{"compound": "Sc2MnNiO6", "space_group": "P21/c", "system": "neutral Mn-site vacancy (VMn), supercell of 40 atoms", "method": "r²SCAN+rVV10", "remark": "not the ground state", "total magnetization of the cell [Bohr magnetons]": 13, "largest atomic spin magnetic moment [Bohr magnetons]": 2.753}
{"compound": "Hf3TiSe8", "space_group": "P-3m1", "system": "As substituting for Se (site 3 of 4), 1 in 24", "method": "HSE06+D3(BJ)", "calculated widest band gap in the vicinity of the Fermi level [eV]": 0.206, "calculated energy gap between occupied and unoccupied states [eV]": 0.000}
{"compound": "CuIn2Bi2", "space_group": "C2/c", "system": "neutral In interstitial, 30-atom cell", "method": "r²SCAN+SOC", "mean density of states in a window of roughly ±0.4 eV centred on E_F [states/eV per atom]": 0.393}
{"compound": "Y2Pt6P", "space_group": "R-3m", "system": "(0001) surface, t_film = 11.3 Å", "method": "N12", "mean density of states in a window of roughly ±0.2 eV centred on E_F [states/eV per atom]": 0.259}
{"compound": "MoPd2", "space_group": "R-3m", "system": "(0001) surface, 20.2 Å film", "method": "rVV10", "mean density of states in a window of roughly ±0.2 eV centred on E_F [states/eV per atom]": 1.130}
{"compound": "FeNi2", "space_group": "Cmcm", "system": "(001) surface, t_film = 8.7 Å", "method": "HSE06", "remark": "doubtful: the cells may be in different spin or electronic states, so their differences needn't come from the stated change", "mean density of states in a window of roughly ±0.2 eV centred on E_F [states/eV per atom]": 0.204, "degree of spin polarisation around E_F [%]": -10.00, "largest atomic spin magnetic moment [Bohr magnetons]": 3.371}
{"compound": "CaAgGa4", "space_group": "C2/m", "system": "(110) surface, t_film = 15.3 Å", "method": "LDA", "mean density of states in a window of roughly ±0.2 eV centred on E_F [states/eV per atom]": 0.373}
{"compound": "NbMoO4", "space_group": "I-4m2", "method": "PBEsol+DMFT", "max. long-lived d moment (PM state) [Bohr magnetons]": 0.239, "largest instantaneous d-shell moment m_inst [Bohr magnetons]": 1.676, "QP mass enhancement": 1.218}
{"compound": "NiAsS", "space_group": "P213", "system": "neutral S vacancy, 24-atom cell", "method": "HISS", "mean density of states in a window of roughly ±0.4 eV centred on E_F [states/eV per atom]": 0.377}
{"compound": "Sn2PtS4Se2", "space_group": "Cm", "system": "atomically thin sheet, 1-layer slab", "method": "rev-vdW-DF2", "remark": "doubtful: it includes the strain energy of another functional's geometry", "ΔH_f [eV per atom]": -0.33}
{"compound": "Ta2WSnS8", "space_group": "P1", "system": "Se substituting for S (site 4 of 8), 1 in 16", "method": "HSE06", "remark": "doubtful: it includes the strain energy of another functional's geometry", "energy of substitution [eV]": 0.25}
{"compound": "HfZr4Ti2N7", "space_group": "R3m", "method": "HSE06", "ΔH_f [eV per atom]": -1.80}
{"compound": "Si2GeSn", "space_group": "Ama2", "method": "PET-OMAD-S (machine-learned potential)", "atomic volume [A^3/atom]": 23.9}
{"compound": "B-Ta2O5", "system": "(001) surface, t_film = 10.7 Å", "observed": "bulk Ta2O5 (Amm2): band gap 4.0 eV (powder, diffuse reflectance)", "method": "HSEsol", "calculated E_g^dir [eV]": 4.371}
{"compound": "LuH2O2Cl", "space_group": "P21/m", "system": "(010) surface, t_film = 3.5 Å", "method": "HSE12", "calculated E_g^dir [eV]": 6.386}
{"compound": "SrRh2Ga2", "space_group": "I4/mmm", "system": "neutral N at an interstitial site (N_i), supercell of 25 atoms", "method": "r²SCAN+SOC", "mean density of states in a window of roughly ±0.4 eV centred on E_F [states/eV per atom]": 0.228}
{"compound": "La2Cu2O5", "space_group": "Cm", "method": "r²SCAN", "mean density of states in a window of roughly ±0.4 eV centred on E_F [states/eV per atom]": 0.196, "degree of spin polarisation around E_F [%]": -37.49, "largest atomic spin magnetic moment [Bohr magnetons]": 0.509}
{"compound": "Cu2HfS3", "space_group": "P21/m", "system": "(010) surface, t_film = 3.6 Å", "method": "HSE06", "IP [eV]": 6.09}
{"compound": "Mg12FePd11In4", "space_group": "C2/m", "method": "r²SCAN+rVV10", "mean density of states in a window of roughly ±0.4 eV centred on E_F [states/eV per atom]": 0.362, "degree of spin polarisation around E_F [%]": -4.48, "largest atomic spin magnetic moment [Bohr magnetons]": 2.842}
{"compound": "Zr2IrPtSi2", "space_group": "Pmn21", "system": "(100) surface, t_film = 3.9 Å", "method": "SCAN+rVV10", "remark": "doubtful: it includes the strain energy of another functional's geometry", "surface formation energy [J/m^2]": 2.54}
{"compound": "Ru2Co2PtAl5", "space_group": "P4mm", "system": "neutral Al-site vacancy (VAl) (site 2 of 5), supercell of 40 atoms", "method": "r²SCAN+rVV10", "remark": "doubtful", "total magnetization of the cell [Bohr magnetons]": 2.618}
{"compound": "Ga2Te5", "space_group": "Cmc21", "method": "SevenNet-l3i5+D3(BJ) (machine-learned potential)", "B_0 [GPa]": 24}
{"compound": "Li8O2BrCl3", "space_group": "Amm2", "method": "LAK", "calculated band gap [eV]": 6.08}
{"compound": "Sc2MnAgC", "space_group": "P4/mmm", "system": "neutral Ag vacancy, 30-atom cell", "method": "r²SCAN+rVV10", "remark": "not the ground state", "mean density of states in a window of roughly ±0.4 eV centred on E_F [states/eV per atom]": 0.541, "degree of spin polarisation around E_F [%]": -10.89, "total magnetization of the cell [Bohr magnetons]": 17.42, "largest atomic spin magnetic moment [Bohr magnetons]": 3.259}
{"compound": "KAs", "space_group": "P212121", "system": "(001) surface, t_film = 17.3 Å", "method": "HISS", "remark": "doubtful: it includes the strain energy of another functional's geometry", "surface formation energy [J/m^2]": 0.20}
{"compound": "Si2CSn", "space_group": "P2/m", "method": "LDA", "mean density of states in a window of roughly ±0.4 eV centred on E_F [states/eV per atom]": 0.094}
{"compound": "Ru2PtCuAl2", "space_group": "Cmmm", "system": "(100) surface, t_film = 8.3 Å", "method": "GGA-PBEsol", "work function φ [eV]": 4.92}
{"compound": "Fe3Al2Si", "space_group": "P63/mmc", "system": "neutral Al-site vacancy (VAl), 36-atom cell, chemical potentials of the pure elements", "method": "GGA-PBEsol", "defect formation energy [eV]": 3.15}
{"compound": "Sc2CF2", "space_group": "P-3m1", "system": "atomically thin sheet, 1-layer slab", "method": "vdW-DF3-opt1", "CBM depth below vacuum [eV]": 4.14}
{"compound": "Cu2ZnI4", "space_group": "I-42m", "system": "(101) surface, t_film = 21.3 Å", "method": "r²SCAN+D3(BJ)-ATM", "IP [eV]": 5.38}
{"compound": "SrAlVO5", "space_group": "C2/c", "system": "neutral O-site vacancy (v_O) (3-fold site), supercell of 32 atoms", "method": "HSE06", "calculated widest band gap in the vicinity of the Fermi level [eV]": 2.923, "calculated energy gap between occupied and unoccupied states [eV]": 2.923, "total magnetization of the cell [Bohr magnetons]": 2, "largest atomic spin magnetic moment [Bohr magnetons]": 0.768}
{"compound": "Ca9In4N", "space_group": "P-1", "system": "neutral Ca-site vacancy (VCa) (11-fold site), supercell of 28 atoms", "method": "r²SCAN", "average displacement of first-nearest-neighbor atoms away from the defect site [Å]": 0.130, "displacement d_max of the most displaced host atom [Å]": 0.722}